{"formula": "YTh3As4", "sg": "Pm-3m, cubic", "xc": "DFT (r2SCAN)", "atomic volume [Å3/atom]": 27}
{"formula": "Hf3Co4Ge2Si2(011) surface", "sg": "Immm, orthorhombic", "xc": "DFT (r2SCAN)", "WF [eV]": 4.0}
{"formula": "Y2Cu2O5", "sg": "Pna2_1, orthorhombic", "xc": "r2SCAN+U", "atomic volume [Å3/atom]": 13, "measured": "volume = 13.05 Å³/atom (diffraction)"}
{"formula": "BaNi2Zn9", "sg": "I41/amd", "case": "(112) surface, no spin", "xc": "DFT (r2SCAN)", "WF [eV]": 3.6}